Task: estimate the r2SCAN result for the barium nickel chloride BaNiCl6 (space group R-3m, #166) (under an applied pressure of 1 GPa).
Answer: median photon energy hν for optical transitions 1.634 eV

Task: estimate the vdW-DF-cx result for double perovskite Ba2MnMoO6.
Answer: maximum spin magnetic moment on a single atom 3.537 μB
As measured, it has an ordered moment of 4.04 μB (cubic rock-salt-ordered double perovskite, powder, for Mn, neutron diffraction).

Task: estimate the BEEF-vdW result for BaSiN2O8 (space group C2/m, #12) (remark: doubtful: it includes the strain energy of another functional's geometry).
Answer: E_f -0.94 eV/atom

Task: estimate the PBEsol result for Nb2Pd (space group P4/nmm).
Answer: volume 16.6 Å³/atom

Q: What does LDA give for α-Ta2C (space group P-3m1, #164) (strained +1.12% in shear between [1-100] and [0001])?
A: The E(ε) − E(0) is 0.685 meV atom⁻¹ and the shear stress τ is 1.406 GPa.

Q: What does r2SCAN give for TiNb3CN3 (space group P3m1, #156) (biaxially strained by +1.6% in the (0001) plane)?
A: The unit-cell parameter a is 3.100 Å, the lattice constant c is 10.45 Å, the crystallographic density Dx is 7.263 g/cm^3, the average distance from each atom to its closest neighbor is 2.179 Å, the shortest Ti–X distance (X in the first shell) is 2.118 Å and the maximum first-shell bond length around titanium is 2.288 Å.

Q: What does PBEsol give for the V-Cd compound VCd (space group P21/m, #11)?
A: The spin polarization P close to the Fermi level is 4.32 % and the maximum spin magnetic moment on a single atom is 0.179 μB.

Q: What does PET-OMat-S (machine-learned potential) give for Ba2CdSeO6 (space group Fm-3m, #225)?
A: The shear modulus (VRH average) is 56.21 GPa, the Hill Young's modulus EH is 144.2 GPa, the elastic stiffness c11 is 182.9 GPa, the elastic stiffness c12 is 74.40 GPa, the elastic stiffness c44 is 57.56 GPa and the Poisson's ratio (Voigt–Reuss–Hill average) is 0.283.

Task: estimate the HSE06 result for SrInCuS2Se (space group Cmcm).
Answer: theoretical smallest direct gap 1.252 eV

Task: estimate the PET-MAD-S 1.6 (machine-learned potential) result for the titanium arsenide Ti7As (space group I4/mmm, #139).
Answer: shear modulus (VRH average) 28.21 GPa, Hill Young's modulus EH 77.19 GPa, elastic stiffness c11 105.6 GPa, elastic stiffness c12 97.50 GPa, elastic stiffness c13 82.07 GPa and elastic stiffness c33 147.7 GPa

Task: estimate the PBEsol result for BaLaZnNbO6 (space group P1, #1) ([001] axis strained uniaxially by -2%).
Answer: unit-cell parameter a 5.675 Å, b lattice parameter 5.677 Å, lattice constant c 5.573 Å, crystallographic density Dx 6.793 g/cm^3, average distance from each atom to its closest neighbor 2.094 Å and shortest Ba–X distance (X in the first shell) 2.600 Å

Q: What does r2SCAN give for Hf3IrPdIn3 (space group P-6) (+1% biaxial strain in the (11-20) plane) (remark: doubtful)?
A: The E(ε) − E(0) is 2.418 meV atom⁻¹.

Task: estimate the LDA result for the Ru-Ni-Al compound Ru4NiAl5 (space group C2/m, #12) (lattice parameters set to Ru4NiSi5 values).
Answer: density of states N(E) averaged over approximately EF ± 0.2 eV 0.479 states/eV per atom

Q: What does r2SCAN give for LaCuIn (space group P63/mmc) (remark: doubtful: the cell's symmetry or starting geometry may have kept it from a lower structure)?
A: The E_f is -0.40 eV/atom.

Q: What does HSE06 give for the scandium gold zinc germanide Sc3Au2Zn2Ge2 (space group Cm, #8)?
A: The density of states N(E) averaged over approximately EF ± 0.2 eV is 0.399 states/eV per atom.

Task: estimate the EAM (force field) result for the Ta-Au compound TaAu5 (space group P4/mmm, #123) ([100] axis strained uniaxially by +0.75%).
Answer: E(ε) − E(0) 0.321 meV atom⁻¹ and uniaxial stress (+ tensile, − compressive) 0.770 GPa